Calculated properties

## HfO3Sr [Pm-3m], same cell size and shape as SrTiO3
DFT-PBEsol results
calculated smallest direct gap: 3.857 eV
experiment: HfO3Sr (Pnma): band gap = 6.1 eV (film, spectroscopic ellipsometry)

## AlGaIn4N6 [P3m1], uniaxial strain ε = -1% along [11-20]
DFT (LDA) results
calculated smallest direct gap: 0.325 eV